ScSe3 (Cmcm) | r2SCAN+D3(BJ) | V/N: 20.9 Å³ per atom
monoclinic MgLa₂FeO₆ (C2/m, No. 12), P = 4 GPa | PBEsol | V/N: 11.0 Å³ per atom
cubic krypton (Im3̄m, No. 229), P = 1 GPa | PET-MAD-S 1.6+D3(BJ) (machine-learned potential) | V/N: 39.0 Å³ per atom
tetragonal Sc₄ZrLi₅ (P4/mmm, No. 123) | BEEF-vdW | V/N: 20.5 Å³ per atom
GaAlSe3 (Cmc21) | rev-vdW-DF2 | V/N: 23.1 Å³ per atom
hexagonal vanadium digermanide (P6₂22, No. 180) | PBEsol | V/N: 14.3 Å³ per atom
Cu2In5GaP4S4 (I-42m) | MACE-MPA-0 (machine-learned potential) | V/N: 23.5 Å³ per atom
triclinic SrCaAg₂O₄ (P1̄, No. 2) | PBEsol | V/N: 14.1 Å³ per atom
trigonal Y₃PSb₂ (P3̄m1, No. 164) | AM05 | V/N: 26.3 Å³ per atom
InTiTe2 (P4/mmm) | PBEsol | V/N: 26.0 Å³ per atom
orthorhombic C₇H₉N (Fdd2, No. 43), P = 1.5 GPa | r2SCAN+D3(BJ) | V/N: 8.1 Å³ per atom; vs experiment: C7H9N (Fdd2) at ambient pressure: volume = 9.48 Å³/atom (120 K, diffraction)
orthorhombic Ca₄SnSiO₈ (Cmmm, No. 65) | rigid-ion Morse (force field) | V/N: 12.2 Å³ per atom
rhombohedral PbBi₂S₄ (R3̄m, No. 166) | rev-vdW-DF2 | V/N: 26.2 Å³ per atom; vs experiment: PbBi2S4 (Pnma): volume = 25.19 Å³/atom (diffraction)
tetragonal Ba₄MgO₅ (I4/m, No. 87) | SCAN+rVV10 | V/N: 18.4 Å³ per atom
tetragonal Pt₆GaGe (I4̄2m, No. 121), -1.6% (001) biaxial strain | r2SCAN | V/N: 14.9 Å³ per atom
orthorhombic Ru₂PtAl₃ (Cmmm, No. 65) | HSE06 | V/N: 13.4 Å³ per atom
PtMo2Se4Te2 (P3m1) | r2SCAN+rVV10 | V/N: 23.4 Å³ per atom
1T-silicon ditelluride, -1.2% [11̄00] uniaxial strain | r2SCAN+D3(BJ) | V/N: 27.7 Å³ per atom
tetragonal BeHgGe₂As₄ (I4̄2m, No. 121) | WC | V/N: 22.3 Å³ per atom
trigonal Zr₇W₆O₃₀ (P3, No. 143) | HSE06 | V/N: 13.9 Å³ per atom
NpSe (Fm-3m) | PET-OMat-S (machine-learned potential) | V/N: 24.5 Å³ per atom
chalcopyrite lithium indium telluride (I4̄2d, No. 122) | PBEsol | V/N: 32.4 Å³ per atom
ScHBrI (P3m1) | rev-vdW-DF2 | V/N: 21.3 Å³ per atom
carbon dioxide phase III | r2SCAN+D3(BJ) | V/N: 13.6 Å³ per atom; vs experiment: CO2 (Pa-3): volume = 14.82 Å³/atom (150 K, diffraction)